Computed values

We ran GGA-PBE on gamma-Si₃N₄ (Fd3̄m) and found that its polycrystalline longitudinal sound velocity is 12.58 km s⁻¹, its aggregate shear-wave velocity VS is 7.938 km s⁻¹ and its Debye temperature ΘD from the average sound velocity is 1278 K. As measured, Si3N4 (Fd-3m) has a longitudinal speed of sound of 12.55 km/s (cubic spinel (gamma), ceramic, Brillouin scattering) and a transverse speed of sound of 7.84 km/s (cubic spinel (gamma), ceramic, Brillouin scattering). As measured, Si3N4 (amorphous) has a Debye temperature of 985 K.

We ran PET-OMat-S (machine-learned potential) on monoclinic V₂NbTaN₄ (Pm) (remark: without LO-TO splitting) and found that its highest optical phonon frequency at Γ is 708 cm⁻¹.

We ran GGA-PBEsol on orthorhombic Sn₂GeC₅ (Pmm2) and found that its N(E) within ~0.2 eV of EF is 0.232 states/eV per atom.

We ran CHGNet 0.3.0 (machine-learned potential) on trigonal TiZrHfO₆ (P3m1) and found that its mean atomic volume is 11 Å3/atom.

We ran MACE-MPA-0 (machine-learned potential) on HfZrN2 (P4/mmm) (on the lattice of HfTiN2) and found that its elastic stiffness coefficient c44 is 121.8 GPa, its νH is 0.325, its polycrystalline longitudinal sound velocity is 7.664 km s⁻¹, its aggregate shear-wave velocity VS is 3.906 km s⁻¹ and its Debye temperature ΘD from the average sound velocity is 590.2 K.

When rhombohedral BiCo₃O₈ (R3̄m) is calculated with GGA-PBE, the maximum site-projected spin moment is 0.492 Bohr magnetons.

When tetragonal Al₅Mg₂ (I4/mmm) (uniaxial strain ε = -1.2% along [110]) is calculated with WC, the N(E) within ~0.2 eV of EF is 0.386 states/eV per atom.

When a 2D sheet of BN (under an in-plane biaxial strain of +2.4%) is calculated with HSE06 hybrid DFT, the calculated smallest valence-to-conduction band gap at the same k-point is 5.927 eV.

We ran rev-vdW-DF2 on trigonal NbMoSeTe₃ (P3m1) (in the unit cell of MoVSeTe₃) and found that its mean nearest-neighbor separation is 2.691 Å and its Nb-site bond length averaged over the 6 nearest neighbours is 2.694 Å.

We ran MACE-MPA-0 (machine-learned potential) on tetragonal SnInTe₂ (P4/mmm) (ε_biax = -0.5% in the (001) plane) and found that its E_strain is 0.429 meV per atom and its average in-plane stress (tensile positive) is -0.435 GPa.

When trigonal MgSiN₂ (P3m1) is calculated with GW (G₀W₀@PBE), the calculated smallest valence-to-conduction band gap at the same k-point is 3.170 eV. In experiments on MgSiN2 (Pna21), the smallest direct gap is 6.35 eV (film, optical transmittance).

When a sheet of Sb4SSe2Te3 is calculated with HSE06@PBE (remark: doubtful), the ionization energy is 5.5 eV.

We ran rev-vdW-DF2 on rhombohedral ZnI₂ (R3̄m) and found that its density is 5.499 g/cm^3, its mean nearest-neighbor separation is 2.855 Å, its cell length a is 4.055 Å, its c is 20.31 Å and its Zn-site bond length averaged over the 6 nearest neighbours is 2.855 Å. When ZnI2 (R-3m) is measured, the density is 4.736 g/cm³ (trigonal R-3m) and a = 4.25 Å (CdCl2 type).

We ran r2SCAN meta-GGA on ScMnO3 (P63/mmc) and found that its N(E) within ~0.2 eV of EF is 0.099 states/eV per atom, its near-EF spin polarization is 97.16 % and its maximum site-projected spin moment is 3.711 Bohr magnetons. Experiment gives ScMnO3 (hexagonal YMnO3 type, P63cm) an ordered moment of 4 μB (for Mn, approximate, neutron diffraction).

When cubic In₃BP₄ (P4̄3m) is calculated with GFN1-xTB (tight binding), the incompressibility is 79 GPa.

We ran rigid-ion Morse (force field) on rhombohedral ZnMgO₂ (R3̄m) and found that its ΔE (vs. Cm phase) is -95.09 meV per atom.

When tetragonal NiRuHf₂ (P4/mmm) is calculated with rSCAN, the N(E) within ~0.2 eV of EF is 0.653 states/eV per atom and the average vF is 4.299 10⁵ m/s.

We ran PET-OMat-S (machine-learned potential) on rhombohedral Au₂Br₃ (R3̄c) and found that its formation energy from the elements is -0.1 eV per atom.

We ran WC on cubic WO₃ (Im3̄) and found that its formation energy from the elements is -2.2 eV per atom. In experiments on WO3 (P21/c), the formation enthalpy is -842.9 kJ/mol.

When cubic Pd₃Mg (Pm3̄m) (in the unit cell of MgPb₃) is calculated with GGA-PBEsol, the elastic stiffness coefficient c11 is -17.40 GPa, the elastic stiffness coefficient c12 is -20.38 GPa and the elastic stiffness coefficient c44 is -3.86 GPa.

We ran PET-OMat-S (machine-learned potential) on rhombohedral PdNi (R3̄m) and found that its ΔE (vs. P4/mmm phase) is 31.12 meV per atom.

We ran r2SCAN meta-GGA on orthorhombic Nb₃TiO₈ (Immm) (ε_biax = -2% in the (001) plane) and found that its longest Ti–neighbour distance in the first coordination sphere is 1.941 Å and its strain along the (001) plane normal is 0.808 %.

When W2GeSi3 (Pm) (-1.5% uniaxial strain along [001]) is calculated with SevenNet-l3i5 (machine-learned potential), the E_strain is 2.958 meV per atom and the uniaxial normal stress (compression negative) is -4.564 GPa.

We ran GGA-PBEsol on quartz (SiO₂) (P3₂21) (ε_biax = +1.2% in the (0001) plane) and found that its E_strain is 0.429 meV per atom and its average in-plane stress (tensile positive) is 0.853 GPa.